Calculated properties

At the DFT (r2SCAN) level, K3Na(SeS)(CO3) [P3m1, No. 156] shows a mass per unit volume of 2.33 g/cc, an energy relative to the most stable decomposition products of 60 meV/atom and a cohesive energy of 4.06 eV atom⁻¹.

At the DFT (r2SCAN) level, FePd2Ge3 [Pnma, No. 62] shows a site magnetic moment (max.) of 2.02 Bohr magnetons and an energy of the lowest non-ferromagnetic order relative to the ferromagnetic state of -67 meV per magnetic atom.

According to DFT (r2SCAN), a L12 Mn3Ir(221) slab [Pm-3m, No. 221] has a work function φ of 4.24 eV.

According to r2SCAN+rVV10, La2SnO4 [I4/mmm, No. 139] has a total magnetic moment per atom of 0.00 μB per atom.

At the DFT (r2SCAN) level, Mo2NiPt3 [Cm, No. 8] shows a total magnetic moment per atom of 0.00 μB per atom.

According to HSE06 fit to orders, Monte Carlo, Cu3MnScHfO6 [P6_322, No. 182] (transition: Néel) has a T_N (HSE06, fit to magnetic configurations) of 1 K.

According to DFT (r2SCAN), a RbEuS2(10-14) slab [R-3m, No. 166] has a surface energy of 0.36 J m⁻².

At the r2SCAN+rVV10 level, Cr2GeTe3 [P2_1/m, No. 11] shows a V/N of 25.1 Å³/atom.

According to G₀W₀@HSE06 with spin-orbit coupling, SrGa4Bi2Sb2 [P-3m1, No. 164] (start: HSE06) has a G0W0 class margin of 0.02 eV, an E_inv (G0W0, negative for inverted bands) of -0.56 eV and a lasting inversion energy from one-shot GW of 0.00 eV.

According to r2SCAN+rVV10, dolomite-type BaTi(BO3)2 [R-3, No. 148] has a heat of formation of -3.10 eV atom⁻¹.

According to r2SCAN+rVV10, GeSb2Se5 [P2_1/m, No. 11] has a mass per unit volume of 5.21 g/cc, an energy relative to the most stable decomposition products of 12 meV/atom and a cohesive energy of 3.18 eV atom⁻¹.

According to DFT (r2SCAN), a GaAsSe(100) slab [Pbam, No. 55] has a surface energy of 0.04 J m⁻².

According to DFT (r2SCAN), Sr2Lu2O5 [Cmcm] has a total magnetic moment per atom of 0.00 μB per atom.

According to DFT (r2SCAN), AuScHfO5 [P2_1, No. 4] has a total magnetic moment per atom of 0.00 μB per atom.

According to DFT (r2SCAN), Ru2O5 [Pnma, No. 62] has a theoretical electronic band gap of 0.00 eV.

According to DFT (r2SCAN), MgAl2O4 [I-42m, No. 121] has a high-frequency dielectric constant ε∞ of 2.64, a minimum optical phonon frequency at q = 0 of 281 cm⁻¹ and a maximum phonon frequency ω_max at Γ (with NAC) of 895 cm⁻¹. When MgAl2O4 (Fd-3m) is measured, the electronic permittivity is 2.77 (300 K, infrared reflectance).

At the r2SCAN+DMFT at 600 K with a fixed double counting, paramagnetic level, Co3In7 [Im-3m, No. 229] (double counting: fixed, bands: r2scan, kelvin: 600) shows a gap in the paramagnetic DMFT spectral function of 0.0 eV.

According to PBEsol+DMFT at 600 K with a fixed double counting, FeSi2P3 [Imm2, No. 44] (double counting: fixed, bands: pbesol, kelvin: 600) has a minimum of the magnetic-ion character at the VBM and at the CBM (DMFT, 0 if gapless or if the gap is set by a wide band) of 0.00 %.

According to DFT (r2SCAN), a Ti2NbTc(110) slab [Fm-3m, No. 225] has a work function φ of 4.31 eV.

At the DFT (r2SCAN) level, V5Si3 [C2/m, No. 12] shows a heat of formation of -0.57 eV atom⁻¹. Experiment gives V5Si3 (I4/mcm) a formation enthalpy of -94 kcal/mol (298 K).

According to DFT (r2SCAN), ThCo [I4_1/amd, No. 141] has a V/N of 20.4 Å³/atom. In the lab, ThCo (Cmcm) shows a volume of 21.16 Å³/atom (diffraction).

At the G0W0 with the Bethe-Salpeter equation (from r2SCAN) level, Ba2ZnPdO4 [C2/c, No. 15] shows a theoretical optical gap E_opt from G_0W_0 plus the Bethe-Salpeter equation of 1.69 eV, a G0W0-BSE energy of the first direct exciton of 1.77 eV and a binding energy Eb of the lowest singlet exciton (G₀W₀ bands) of 1.00 eV.

At the PBEsol+DMFT at 600 K with a fixed double counting, paramagnetic level, Fe3C4H6S3 [C2/m] (double counting: fixed, bands: pbesol, kelvin: 600) shows a gap in the paramagnetic DMFT spectral function of 0.0 eV, a DFT+DMFT mass enhancement factor of 2.19, a DMFT electronic specific heat coefficient per formula unit of 23.2 mJ/(mol K²), a largest persistent on-site moment along one axis in the paramagnetic DMFT solution of 1.08 Bohr magnetons and a maximum root-mean-square z component of the instantaneous local moment in DMFT of 2.21 Bohr magnetons.

At the DFT (r2SCAN) level, Sc3Co4Pd2In2Sn [Immm] shows a site magnetic moment (max.) of 1.53 Bohr magnetons, a Js of 0.00 T, a magnitude of the spin polarisation of the Fermi-level density of states of 0.00 % and an energy of the lowest non-ferromagnetic order relative to the ferromagnetic state of -55 meV per magnetic atom.